PBE gives monoclinic VPtS4 (P2/m) (at 2 gigapascals) a calculated band gap of 0.00 eV.
LAK predicts that tetragonal gallium antimonide (I-4m2) (-1.5% axial strain in the [110] direction) has a volume per atom of 25.1 Å^3/atom.
r2SCAN gives L11 PtPd a cell parameter a of 2.766 angstrom, a cell length c of 13.68 angstrom, a density of 16.57 g cm⁻³ and an average nearest-neighbor distance ⟨dNN⟩ of 2.766 angstrom.
MACE-MPA-0 (machine-learned potential) gives orthorhombic Ba2TiPbO6 (Amm2) a bulk modulus B of 84 GPa.
PBE predicts that rhombohedral LiHTa2O6 (R3) has a calculated band gap of 3.39 eV.
LDA predicts that BiNbC2 (P63mc) has a hole effective mass mh* harmonically averaged over directions of 0.367 m_0.
optB88-vdW gives tetragonal ordered Sn0.25Si0.25Ge0.5 (P-4m2) a ΔEf of 0.07 eV atom⁻¹.
PET-OMat-S (machine-learned potential) gives Ti3S2 (R32) a volume per atom of 16.6 Å^3/atom.
r2SCAN gives stishovite (SiO2) (P42/mnm) a calculated minimum direct band gap of 5.973 eV. Experiment gives SiO2 (P42/mnm) an optical gap of 8.75 eV (single crystal, 290 K, optical absorption threshold).
MACE-MPA-0 (machine-learned potential) gives orthorhombic Te2Nb2O9 (Fdd2) (remark: without LO-TO splitting) a highest-frequency Γ mode without LO–TO splitting of 893 1/cm.
PBEsol gives tetragonal InGa2B2P5 (I-4m2) (biaxial ε∥ = -0.5%, (001) plane) a calculated band gap of 0.36 eV.
PET-OMAD-S (machine-learned potential) gives monoclinic InAl3PAs3 (Pm) a volume per atom of 23.4 Å^3/atom.